{"formula": "(010) TiRuO₄ surface", "sg": "Cmmm, #65", "case": "10.0 Å thick film", "xc": "r2SCAN", "remark": "doubtful: it includes the strain energy of another functional's geometry", "E_surf [J/m^2]": 0.74}
{"formula": "orthorhombic GeS", "sg": "Pnma", "case": "sheet, 4 layers", "xc": "rVV10", "ionization potential [eV]": 5.12, "measured": "GeS (orthorhombic (GeS-type, Pnma)): ionisation energy = 5.7 eV (photoemission)"}
{"formula": "Mg₅CdO₆", "sg": "C2/m, #12", "case": "neutral vacant Mg site (VMg) (site 1 of 3), 24-atom cell, chemical potentials of the pure elements", "xc": "MACE-MPA-0 (machine-learned potential)", "E_form [eV]": 6.87}
{"formula": "ScIn₂GaO₆", "sg": "R3, #146", "case": "Si substitutional on Ga (SiGa), 1 of 4 replaced", "xc": "PBEsol", "ΔE_sub [eV]": -0.89}
{"formula": "Ba2CdAs2", "sg": "Cmc21", "case": "(100) surface, 9.1 Å film", "xc": "WC", "calculated Eg (direct) [eV]": 0.530}
{"formula": "In₄AlGa₃Se₄Te₄", "case": "two-dimensional crystal", "xc": "WC", "remark": "doubtful", "electron affinity χ [eV]": 4.51}
{"formula": "(001) TaSi₂ surface", "sg": "I4/mmm, #139", "case": "16.3 Å thick film", "xc": "r2SCAN", "remark": "doubtful: it includes the strain energy of another functional's geometry", "E_surf [J/m^2]": 1.95}
{"formula": "CdCr₂S₄", "sg": "I4₁/amd, #141", "case": "Ga substitutional on Cd (GaCd), 1 of 4 replaced", "xc": "r2SCAN", "unit cell dimension a [Å]": 7.234, "lattice constant c [Å]": 10.26, "average bond length at the dopant site (4 nearest neighbors) [Å]": 2.331, "change in cell volume per atom [%]": -1.311}
{"formula": "CdSb", "sg": "Pbca", "case": "(010) surface, 4.1 Å film", "xc": "PBEsol", "E_surf [J/m^2]": 0.35}
{"formula": "Hf2SSeTe2", "sg": "Cm", "xc": "r2SCAN+rVV10", "N(E) within ~0.2 eV of EF [states/eV per atom]": 0.108}
{"formula": "(10-10) ZrTi₂ surface", "sg": "P6/mmm, #191", "case": "4.0 Å thick film", "xc": "PBE", "remark": "doubtful: it includes the strain energy of another functional's geometry", "E_surf [J/m^2]": 2.01}
{"formula": "(311) Ge surface", "case": "8.7 Å film with H-terminated surfaces", "xc": "PBE", "slab thickness between the outermost non-H nuclei [Å]": 7.283, "minimum pair distance r_min (H atoms omitted) [Å]": 2.464}
{"formula": "cubic Ag₂O", "sg": "Pn-3m, #224", "xc": "HSEsol", "calculated electronic band gap [eV]": 1.04, "measured": "band gap = 1.34 eV (powder, UV-Vis diffuse reflectance)"}
{"formula": "In3GaN4", "sg": "Pm", "case": "Pb substituting for In (site 3 of 3), 16.7% Pb", "xc": "PBE", "unit cell dimension a [Å]": 5.750, "cell length b [Å]": 3.501, "lattice constant c [Å]": 6.080, "average bond length at the dopant site (4 nearest neighbors) [Å]": 2.268, "change in cell volume per atom [%]": 2.952}
{"formula": "Cu2SnBi", "sg": "P-6m2", "xc": "PBE", "N(E) within ~0.2 eV of EF [states/eV per atom]": 0.405}
{"formula": "KBa₃Ru₂O₉", "sg": "P6₃/mmc, #194", "xc": "r2SCAN", "highest spin moment of any atom [μ_B]": 1.177}
{"formula": "(100) tetragonal LaOCl surface", "sg": "P4/nmm, #129", "case": "4.1 Å thick film", "xc": "PBEsol", "electron affinity χ [eV]": 2.25}
{"formula": "InGa₂N₃", "sg": "P3m1, #156", "xc": "LDA", "unit cell dimension a [Å]": 3.262, "lattice constant c [Å]": 8.067}
{"formula": "MgZnTe₂", "sg": "R3m, #160", "xc": "HSE06@PBE", "calculated largest eigenvalue gap in the neighborhood of the Fermi level [eV]": 2.253, "calculated electronic gap between occupied and empty levels [eV]": 2.253}
{"formula": "Sc3In2N5", "sg": "C2/m", "case": "Zr substituting for In, 1 in 6", "xc": "PET-OMat-S (machine-learned potential)", "ΔE_sub [eV]": -4.28}
{"formula": "L12 Fe3Pt", "sg": "Pm-3m", "case": "(111) surface, 8.6 Å film", "xc": "LDA (VWN)", "remark": "doubtful", "N(E) within ~0.2 eV of EF [states/eV per atom]": 1.264}
{"formula": "CdZn4S4Te", "sg": "R3m", "xc": "PET-OMAD-S+D3(BJ) (machine-learned potential)", "isotropic shear modulus μ (Hill approximation) [GPa]": 23.44, "Young's modulus (Voigt–Reuss–Hill average) [GPa]": 63.20, "elastic modulus C11 [GPa]": 100.5, "elastic modulus C12 [GPa]": 54.62, "elastic modulus C13 [GPa]": 47.10, "elastic modulus C33 [GPa]": 127.1}
{"formula": "Ta2O5", "sg": "Cmmm", "xc": "HSE06@PBE", "calculated electronic band gap [eV]": 3.98, "measured": "Ta2O5 (phase not stated): band gap = 3.85 eV (crystalline)"}
{"formula": "CrTaO₄", "sg": "Pmn2₁, #31", "xc": "MACE-MPA-0 (machine-learned potential)", "volume per atom [Å3/atom]": 12.2}
{"formula": "(100) ZrTi₄N₅ surface", "sg": "C2/m, #12", "case": "13.1 Å thick film", "xc": "PBEsol", "calculated electronic band gap [eV]": 0.00}
{"formula": "LaIrIn₅", "sg": "P4/mmm, #123", "case": "Pt substitutional on Ir (PtIr), 1 of 4 replaced", "xc": "PBEsol", "ΔE_sub [eV]": -0.62}
{"formula": "CuAl5S8", "sg": "F-43m", "case": "neutral Al vacancy (6-fold site), 28-atom cell", "xc": "HSEsol", "remark": "doubtful: the moment doesn't fit the electron count, so bands are partly filled on this k-mesh", "calculated largest eigenvalue gap in the neighborhood of the Fermi level [eV]": 1.649, "calculated electronic gap between occupied and empty levels [eV]": 0.000, "total spin magnetic moment of the cell [μ_B]": 1.5, "highest spin moment of any atom [μ_B]": 0.323}
{"formula": "(100) PbFBr surface", "sg": "P4/nmm, #129", "case": "4.1 Å thick film", "xc": "PBEsol", "ionization potential [eV]": 6.84}
{"formula": "(110) rock-salt CaSe surface", "sg": "Fm-3m, #225", "case": "6.2 Å thick film", "xc": "MS2", "ionization potential [eV]": 4.10}
{"formula": "PdNi", "sg": "R-3m", "case": "(10-10) surface, 4.6 Å film", "xc": "PBEsol", "E_surf [J/m^2]": 2.04}
{"formula": "C", "sg": "Fmmm, #69", "case": "two-dimensional crystal, 5 monolayers", "xc": "rVV10", "workfunction [eV]": 4.33, "measured": "C (graphene, P63/mmc): work function = 4.6 eV (monolayer)"}
{"formula": "(100) β-tin-type InSb surface", "case": "8.7 Å thick film", "xc": "PBEsol", "average nearest-neighbor distance [Å]": 2.980, "film thickness (nucleus to nucleus) [Å]": 5.967, "closest atom–atom distance [Å]": 2.950}